Computed values

| Crystal | Space group | Case | lab value | Theory | Average volume per atom [Å3/atom] |
|---|---|---|---|---|---|
| platinum palladium silicide (Pt5PdSi3) | Amm2, orthorhombic | - | - | DFT (r2SCAN) | 14.5 |
| calcium aluminum gallium arsenide (Ca6Al3GaAs8) | P1, triclinic | - | - | DFT (r2SCAN) | 24.2 |
| Ta-Ir compound Ta3Ir5 | Amm2, orthorhombic | - | - | MACE-MPA-0 (machine-learned potential) | 15.5 |
| Cu2InBTe3Se | P1 | - | - | hybrid DFT (HSE06) | 24.7 |
| TiZr2S2Se4 | C2/m, monoclinic | +0.75% biaxial strain in the (010) plane | - | rVV10 | 24.2 |
| HfPd2P2 | P-3m1 | - | - | LAK | 17.0 |
| Nb-Ru compound NbRu3 | P6_3/mmc, hexagonal | - | - | SevenNet-l3i5 (machine-learned potential) | 15.0 |
| Ti-Al compound Ti2Al | P-62m, hexagonal | - | - | EAM (force field) | 17.7 |
| Cu2ZnSnS4 | I-4 | -4.5% uniaxial strain along [001] | unstrained Cu2ZnSnS4 (I-4): volume 20.02 Å³/atom (293 K, diffraction) | vdW-DF2 | 22.1 |
| titanium germanide (TiGe) | P4/mmm, tetragonal | - | - | OFR2 | 17.0 |
| palladium platinum antimonide (PdPtSb2) | P-3m1, trigonal | - | - | DFT (LDA) | 20.0 |
| Mn-Co compound MnCo | Pmma, orthorhombic | at 2 GPa | - | PET-OMAD-S (machine-learned potential) | 9.9 |
| GaAlP2 | C2/m | - | - | GFN1-xTB (tight binding) | 23.1 |
| Cu2AlInSeSTe2 | P1, triclinic | - | - | hybrid DFT (HSE06) | 25.3 |
| strontium bismuth oxide (SrBi2O6) | P-31m, trigonal | - | volume 15.77 Å³/atom (diffraction) | PET-OMAD-S (machine-learned potential) | 15.9 |
| ordered W0.5Mo0.5Rh | I4/mmm, tetragonal | - | - | LAK | 15.2 |